Calculated properties

[r²SCAN+rVV10] Fe2TeO6 in P42/mnm, no spin: density of states N(E) averaged over approximately EF ± 0.4 eV = 0.588 states/eV per atom
[PW91] monoclinic Mo₆C₅ in C2/m, No. 12, (001) in-plane biaxial strain of -0.8%: density of states N(E) averaged over approximately EF ± 0.4 eV = 0.603 states/eV per atom
[GFN1-xTB (tight binding)] CoNb3S6 in P6322, +1.5% biaxial strain in the (0001) plane: density of states N(E) averaged over approximately EF ± 0.4 eV = 0.871 states/eV per atom, strain-induced change in total energy = 3.327 meV atom⁻¹, ⟨σ∥⟩ (tension positive) = 1.913 GPa
[DFT (r2SCAN)] rhombohedral Si₇Ge₃Sn₄ in R3m, No. 160 (remark: doubtful): density of states N(E) averaged over approximately EF ± 0.4 eV = 0.091 states/eV per atom
[DFT-LDA] orthorhombic NbW₂IrO₈ in Cmmm, No. 65 (remark: doubtful): density of states N(E) averaged over approximately EF ± 0.4 eV = 0.477 states/eV per atom
[WC] tetragonal La₃FeAl₂O₉ in P4/mmm, No. 123: density of states N(E) averaged over approximately EF ± 0.4 eV = 0.184 states/eV per atom, spin polarization near the Fermi level = -59.14 %
[DFT-LDA] cubic tellurium in Pm3̄m, No. 221, R3̄m symmetry prior to optimization: density of states N(E) averaged over approximately EF ± 0.4 eV = 0.571 states/eV per atom, E − E(Pm3̄m) = 0.00 meV atom⁻¹
[DFT (PBE)] RbC8 in Fddd, -1.5% uniaxial strain along [010] (remark: doubtful): density of states N(E) averaged over approximately EF ± 0.4 eV = 0.190 states/eV per atom
[DFT-LDA] RuNiCu4Al6 in P2/m: density of states N(E) averaged over approximately EF ± 0.4 eV = 0.308 states/eV per atom
[DFT (PBEsol)] tetragonal Mg₃Cu₂O₄Cl₂ in I4/mmm, No. 139, under 12 GPa: density of states N(E) averaged over approximately EF ± 0.4 eV = 0.144 states/eV per atom
[DFT (r2SCAN)] orthorhombic PbHfCl₆ in Pmma, No. 51 (remark: doubtful): density of states N(E) averaged over approximately EF ± 0.4 eV = 0.292 states/eV per atom
[DFT (PBEsol)] trigonal Ti₂Nb₃VN₆ in P3m1, No. 156, (0001) in-plane biaxial strain of +2%: density of states N(E) averaged over approximately EF ± 0.4 eV = 0.541 states/eV per atom, strain-induced change in total energy = 10.45 meV atom⁻¹, ⟨σ∥⟩ (tension positive) = 8.359 GPa
[GFN1-xTB (tight binding)] hexagonal WMo₂ReS₈ in P6̄m2, No. 187 (remark: doubtful: it relaxed to a cell whose proportions differ from the given one's by over 8%): density of states N(E) averaged over approximately EF ± 0.4 eV = 0.206 states/eV per atom
[DFT (PBEsol)] tetragonal Cr₂As in P4/nmm, No. 129 (remark: doubtful): density of states N(E) averaged over approximately EF ± 0.4 eV = 0.867 states/eV per atom, maximum site-projected spin moment = 1.624 μB; vs experiment: ordered moment = 1.34 μB (Cu2Sb type, for Cr, site M(II))
[r²SCAN+D3(BJ)] tetragonal Cs₂HgGeBr₆ in P4/mmm, No. 123 (remark: doubtful): density of states N(E) averaged over approximately EF ± 0.4 eV = 0.060 states/eV per atom
[DFT (PBEsol)] orthorhombic GaIn₂As₃ in Cmcm, No. 63, under 1 GPa: density of states N(E) averaged over approximately EF ± 0.4 eV = 0.480 states/eV per atom
[DFT (r2SCAN)] orthorhombic Nb₃WSi₈ in Immm, No. 71, in the unit cell of Mo₃WSi₈: density of states N(E) averaged over approximately EF ± 0.4 eV = 0.252 states/eV per atom
[DFT (PBE)] triclinic Co₂Ir₂NiCu₃ in P1, No. 1, (001) in-plane biaxial strain of -0.8%: density of states N(E) averaged over approximately EF ± 0.4 eV = 1.092 states/eV per atom, spin polarization near the Fermi level = -37.07 %, maximum site-projected spin moment = 1.823 μB, strain-induced change in total energy = 2.108 meV atom⁻¹, ⟨σ∥⟩ (tension positive) = -3.464 GPa
[DFT (PBE)] tetragonal MnFeP in P4/nmm, No. 129: density of states N(E) averaged over approximately EF ± 0.4 eV = 0.752 states/eV per atom, maximum site-projected spin moment = 2.909 μB; vs experiment: MnFeP (Pnma): ordered moment = 2.6 μB (for Mn)
[LAK] hexagonal CaMg₄Y in P6̄m2, No. 187: density of states N(E) averaged over approximately EF ± 0.4 eV = 0.671 states/eV per atom
[r²SCAN+rVV10] tetragonal LaPbAlNbO₆ in P4/nmm, No. 129: density of states N(E) averaged over approximately EF ± 0.4 eV = 0.246 states/eV per atom, energy relative to the F4̄3m ordering = -21.45 meV atom⁻¹
[DFT (PBEsol)] orthorhombic VCoSi in Amm2, No. 38, +3% biaxial (001) strain at constant perpendicular cell length: density of states N(E) averaged over approximately EF ± 0.4 eV = 1.054 states/eV per atom, ⟨σ∥⟩ (tension positive) = 14.33 GPa
[DFT (PBE)] trigonal MgCdCu₂O₄ in P3m1, No. 156: density of states N(E) averaged over approximately EF ± 0.4 eV = 0.571 states/eV per atom, spin polarization near the Fermi level = -35.35 %, maximum site-projected spin moment = 0.478 μB
[rev-vdW-DF2] hexagonal Na₂V₃S₆Te in P6̄2m, No. 189: density of states N(E) averaged over approximately EF ± 0.4 eV = 0.428 states/eV per atom